Calculated properties

Ca3LaInO4 (I4mm) was studied in DFT (r2SCAN), where its energy of formation equals -2.78 eV/atom.
Within DFT (r2SCAN), PtZnSn (F-43m) is found to have an energy of formation of -0.49 eV/atom.
Within r²SCAN+rVV10, Cs2SbBr6 (Fm-3m) is found to have an energy of formation of -1.33 eV/atom. Experiment gives Cs2SbBr6 (I41/amd) a formation enthalpy of -268.3 kcal/mol (298 K).
Within r²SCAN+U, NiSiTeO6 (P312) is found to have an energy of formation of -1.78 eV/atom.
Within DFT (r2SCAN), Ba3MgNb2O9 (P-3m1) is found to have an energy of formation of -3.21 eV/atom.
Ag (Fm-3m) was studied in DFT (r2SCAN), where its energy of formation equals 0.00 eV/atom.
Within rev-vdW-DF2, Tl2CaTe2 (R-3m) is found to have an energy of formation of -0.81 eV/atom.
Y2Cu2O5 (Pmmn) was studied in r²SCAN+U, where its energy of formation equals -2.51 eV/atom. When Y2Cu2O5 (Pna21) is measured, the formation enthalpy is -2210 kJ/mol (powder, 298.15 K).
Within DFT (r2SCAN), VMo3N4 (P63mc) is found to have an energy of formation of -0.68 eV/atom.
Within DFT (PBEsol), BaPt5Si (P4/mmm) is found to have an energy of formation of -0.36 eV/atom.
Within DFT (r2SCAN), LaCu3Mo6As2S6 (R-3) is found to have an energy of formation of -0.62 eV/atom.
RbBa3Ca12Nb16O48 (Pm) was studied in DFT (r2SCAN), where its energy of formation equals -3.03 eV/atom.
Within DFT (r2SCAN), ZnCo3S4 (I-42m) is found to have an energy of formation of -0.61 eV/atom.
Within hybrid DFT (HSE06), PtSnTe (Pca21) is found to have an energy of formation of -0.64 eV/atom.
HfTe5 (Cmcm) was studied in vdW-DF3-opt2, where its energy of formation equals -0.42 eV/atom.
Hf2TiIr3Zn3 (Cmcm) was studied in DFT (r2SCAN), where its energy of formation equals -0.77 eV/atom.
GeO2 (P-31m) was studied in DFT (r2SCAN), where its energy of formation equals -1.69 eV/atom. As measured, GeO2 (phase not stated) has a formation enthalpy of -580 kJ/mol (298 K).
Within HSE06+D3, LaCu2AlTe4 (I-42m) is found to have an energy of formation of -0.71 eV/atom.
TbPbSn2 (P4/mmm) was studied in r²SCAN+rVV10, where its energy of formation equals -0.44 eV/atom.
RbSr10SnSb9 (Cc) was studied in r²SCAN+rVV10, where its energy of formation equals -1.14 eV/atom.
MgAuGa (Pnma) was studied in DFT (r2SCAN), where its energy of formation equals -0.44 eV/atom.
YAlO3 (P63cm) was studied in DFT (r2SCAN), where its energy of formation equals -3.54 eV/atom. In the lab, YAlO3 (perovskite, Pnma) shows a formation enthalpy of -1813.4 kJ/mol, or -3.7589 eV/atom (298 K).
Within r²SCAN+rVV10, ordered In0.75Al0.25N (I-42m) is found to have an energy of formation of -0.50 eV/atom.
Sr2SiO4 (Pnma) was studied in DFT (r2SCAN), where its energy of formation equals -3.25 eV/atom. In the lab, it shows a formation enthalpy of -2305 kJ/mol (orthorhombic, 298 K).